First-principles data

Ge3C (P-4m2)
functional: GFN1-xTB (tight binding)
near-Fermi-level density of states (DOS, window half-width ≈ 0.2 eV): 0.065 states/eV per atom
modulus of rigidity (Hill average): 46.73 GPa
E_Hill: 120.5 GPa
C11: 163.8 GPa
C12: 56.78 GPa
C13: 66.74 GPa

NaTlS2 (R-3m)
functional: r2SCAN+rVV10
cell volume per atom: 22 Å³/atom

zinc-blende InP (F-43m)
functional: LAK
CBM effective mass: 0.10 mₑ
measured: electron mass 0.08 m_e (zincblende, 298 K)

cubic lutetium dihydride
functional: DFT-PBE
bulk elastic modulus: 95 GPa

GaAl2NP2 (P3m1)
functional: PET-OMat-S+D3(BJ) (machine-learned potential)
remark: without LO-TO splitting
maximum zone-center phonon frequency (no LO-TO splitting): 574 1/cm

TaWMo2 (F-43m, #216)
functional: SevenNet-l3i5 (machine-learned potential)
cell volume per atom: 16 Å³/atom

ordered Ga0.5Al0.5N (R3m, #160)
functional: DFT-PBEsol
frequency of the lowest Γ-point optical mode (negative values denote imaginary frequencies): 175.8 1/cm

osmium disulfide (P42/mnm, #136)
functional: DFT-PBEsol
cell volume per atom: 17 Å³/atom
measured: OsS2 (Pa-3): volume 14.79 Å³/atom (diffraction)

hcp lithium
functional: DFT-PBEsol
cell volume per atom: 20 Å³/atom
measured: volume 21.34 Å³/atom (78 K, diffraction)

Lu (P63/mmc)
functional: DFT (LDA)
calculated band gap Eg: 0.0 eV
measured: band gap 0 eV (a metal, no gap)

RbBiS2 (R-3m, #166)
functional: DFT-PBEsol
remark: doubtful
κL along the c axis at 300 K: 1.416 W/(m K)

Heusler ScPd2Al (Fm-3m)
functional: PET-OMAD-S (machine-learned potential)
cell volume per atom: 16 Å³/atom

ordered Ga0.5Al0.5Sb (R3m, #160)
functional: PET-OMAD-S (machine-learned potential)
bulk elastic modulus: 48 GPa

lithium zirconium nitride (P-3m1, #164), biaxial ε∥ = +1.6%, (0001) plane
functional: DFT (LDA)
CBM effective mass: 0.78 mₑ

L21 ScPd2In
functional: DFT-PBEsol
remark: without LO-TO splitting
maximum zone-center phonon frequency (no LO-TO splitting): 214 1/cm

NbRuN (P4/nmm, #129)
functional: DFT-PBEsol
remark: without LO-TO splitting
maximum zone-center phonon frequency (no LO-TO splitting): 581 1/cm